compound, space group, system, method, remark, result, experiment
F5GeK, P63/mmc, -, GGA-PBE, -, magnetic moment per atom 0.00 μB/atom, -
Bi2CsFO5, I41md, -, r²SCAN, -, formation energy per atom -1.29 eV/atom, -
F6LiRbZr, P4/nmm, -, HSE, -, calculated minimum direct band gap 8.97 eV, -
FeO2, Pbca, -, r2SCAN+U, -, modulus of rigidity 75 GPa; Young's modulus 199 GPa, -
CuRbSe3Zr, Cmcm, -, HSE, -, calculated electronic band gap 1.02 eV, band gap = 0.95 eV (diffuse reflectance)
hexagonal Laves phase Be2V, -, spin polarization neglected, r²SCAN, -, formation energy per atom -0.24 eV/atom, -
F6InNaTl2, Fm-3m, -, HSE, -, magnetic moment per atom 0.00 μB/atom, -
Ag3Mn2Sb3O12, R3, -, r2SCAN+U, the magnetic order is undecided, highest magnetic moment on any atom 4.32 Bohr magnetons; μ_0M_s 0.09 T; E(lowest non-FM order) − E(FM) -4 meV per magnetic atom, -
MgBeH4, Cmcm, -, r²SCAN, -, D_calc 1.16 g/cm3; E_hull (compound itself excluded from the hull) 12 meV atom⁻¹; atomisation energy per atom 2.64 eV/atom, -
F6PtSr, R-3m, -, r²SCAN, -, magnetic moment per atom 0.00 μB/atom, -
MgMnVTe3, P-6c2, -, r²SCAN, -, formation energy per atom -0.72 eV/atom, -
Mg2P2SnTe, P3, -, r2SCANh, -, calculated electronic band gap 1.39 eV, -
BMoO3, R-3c, -, r²SCAN, -, D_calc 5.13 g/cm3; atomisation energy per atom 6.23 eV/atom, -
AuCs6SbTe, P-6, -, r2SCAN+rVV10, -, cell volume per atom 50.3 Å³ per atom, -
HfO6TaY, Cc, -, HSE, -, calculated minimum direct band gap 5.80 eV, -
N6ReVY2, R3, -, HSE, -, calculated minimum direct band gap 2.11 eV, -
La3MnP3Se, R3m, -, r²SCAN, -, magnetic moment per atom 0.00 μB/atom, -
F8Li5Mn2O2, P1, -, r2SCAN+U, -, D_calc 3.11 g/cm3; E_hull (compound itself excluded from the hull) 113 meV atom⁻¹, -
Sb2SiV4, I4/mcm, -, GGA-PBE, -, formation energy per atom -0.30 eV/atom, -
ClCs3Se2, P-62m, -, HSEsol, -, calculated minimum direct band gap 1.98 eV; D_calc 3.75 g/cm3; E_hull (compound itself excluded from the hull) 60 meV atom⁻¹, -
S2Se2SnTl4, Cc, -, HSE, -, calculated minimum direct band gap 2.03 eV, -
CsFe2O8P2, Pmc21, -, r²SCAN, -, formation energy per atom -2.15 eV/atom, -
BeF4Ge, P21, -, r2SCAN+rVV10, -, formation energy per atom -2.85 eV/atom, -
ordered Ga0.5Al0.5F2, F-43m, -, GGA-PBE, -, cell volume per atom 37.7 Å³ per atom, -